DFT-LDA gives Al1 C1 N1 Si1 in P3m1, no. 156 an average volume per atom of 10 A^3/atom.

optB88-vdW predicts that c-boron nitride (-2.4% axial strain in the [001] direction) has an average volume per atom of 6 A^3/atom. Measurements on unstrained BN (F-43m) find a volume of 5.91 Å³/atom (diffraction).

PET-OMat-S (machine-learned potential) gives Mn5 Pb1 in Cmmm, no. 65 an average volume per atom of 13 A^3/atom.

GGA-PBEsol gives N5 P1 Sc2 Si2 Sr2 in P1, no. 1 (remark: without LO-TO splitting) a top zone-centre optical mode of 903 1/cm.

HSE predicts that Al5As2Bi3 in R3m has an enthalpy of formation of -0.2 eV per atom.

AM05 gives Al1 As4 N1 Sb4 in I-4, no. 82 an average volume per atom of 24 A^3/atom.

GGA-PBEsol gives NbMoGe2 in P3m1 an average volume per atom of 16 A^3/atom.

HSE predicts that Au1 Ca2 Pd1 in Fm-3m, no. 225 (biaxially strained by +0.5% in the (110) plane) has an average volume per atom of 23 A^3/atom.

SevenNet-0 (machine-learned potential) predicts that In1 N6 Sc5 in Pmmm, no. 47 has an average volume per atom of 12 A^3/atom.

HISS+SOC gives Al1 Ga1 Mg3 Se6 in R3m, no. 160 (+3% axial strain in the [1-100] direction) a calculated bandgap of 0.7 eV.

r²SCAN gives lithium metavanadate (LiVO3) in Cm, no. 8 an enthalpy of formation of -2.5 eV per atom.

r2SCAN+SOC gives cubic perovskite calcium ferrate(IV) a D(E) averaged from about 0.2 eV below to about 0.2 eV above EF of 0.181 states/eV per atom, a maximum spin magnetic moment on a single atom of 3.140 μB and a largest single-atom μ_orb (magnitude) of 0.020 μB. Experiment gives CaFeO3 (Pnma) an ordered moment of 3.5 μB (for Fe, the larger of two Fe moments, in a spiral model, at 15 K, by neutron diffraction, on a powder).

r²SCAN gives RbKSe5 in Cm a compression modulus of 19 GPa.

GGA-PBEsol gives K2Tl3InBr6 in C2 (+1% biaxial strain in the (001) plane) a lowest zone-center optical phonon frequency (negative if imaginary) of 24.51 1/cm, a mean electronic dielectric constant ε∞ of 4.409 and a n∞ (orientational average) of 2.100.

r²SCAN gives As1 Nb3 in Pm-3n, no. 223 (remark: doubtful) a D(E) averaged from about 0.2 eV below to about 0.2 eV above EF of 0.504 states/eV per atom.

vdW-DF gives Bi1 Cl6 Tl1 in P312, no. 149 an average volume per atom of 31 A^3/atom.

SCAN predicts that K2Na2PbO4 in C2/m has a calculated min. direct gap of 1.427 eV.

GGA-PBEsol predicts that Al4GeO8 in C2/m (-2% uniaxial strain along [100]) has a lowest zone-center optical phonon frequency (negative if imaginary) of 167.9 1/cm, a mean electronic dielectric constant ε∞ of 3.272 and a n∞ (orientational average) of 1.809.

WC gives CaCdCu4 in F-43m an average volume per atom of 15 A^3/atom.

GGA-PBEsol predicts that Pt3Rh in Pm-3m (on the lattice of Mn3Rh) (remark: without LO-TO splitting) has a top zone-centre optical mode of 377 1/cm.

r2SCAN+D4 gives rhombohedral ZnIn2S4 in R3m a calculated bandgap of 0.6 eV. As measured, ZnIn2S4 (R3m) has a band gap of 2.99 eV (single crystal, 91 K, optical absorption).

HSE predicts that magnesium orthosilicate (Mg2SiO4) in Cmc21, no. 36 has an average volume per atom of 9 A^3/atom. In experiments on Mg2SiO4 (Pnma), the volume is 10.37 Å³/atom (298 K, diffraction).

GGA-PBEsol predicts that Ag1 Au2 In2 Ni1 in C2, no. 5 has an enthalpy of formation of -0.1 eV per atom.

GAM predicts that In2Ga3As2Sb3 in R3m (remark: without LO-TO splitting) has a top zone-centre optical mode of 222 1/cm.

GGA-PBEsol predicts that Ag4 Br3 I1 in Pm-3m, no. 221 has a maximum phonon frequency at Γ (simulation cell) of 131.4 1/cm.

PET-OMat-S (machine-learned potential) predicts that Ga2 N1 P1 in R3m, no. 160 has an enthalpy of formation of -0.2 eV per atom.

GGA-PBEsol predicts that C1 Hf2 Mg1 in R-3m, no. 166 has a resistivity ρ at 300 K of 25 micro-ohm cm.

r2SCAN+D3(BJ)-ATM predicts that Ruddlesden–Popper Sr3Ti2O7 in I4/mmm (+1.6% biaxial strain in the (001) plane) has a calculated bandgap of 2.3 eV. Measurements on unstrained Sr3Ti2O7 (layered perovskite, I4/mmm) find a band gap of 3.2 eV.

r²SCAN gives Cd3 Mg2 S5 in R3m, no. 160 (biaxially strained by -0.75% in the (0001) plane) a static εr of 8.

GGA-PBEsol predicts that Ti2Sn in P63/mmc has an enthalpy of formation of -0.4 eV per atom.

HSE gives scandium(III) telluride (Sc2Te3) in C2/c, no. 15 an average volume per atom of 30 A^3/atom. When Sc2Te3 (Fddd) is measured, the volume is 29.41 Å³/atom (298 K, diffraction).

vdW-DF3-opt1 predicts that L12 TiIr3 in Pm-3m, no. 221 has a calculated bandgap of 0.0 eV.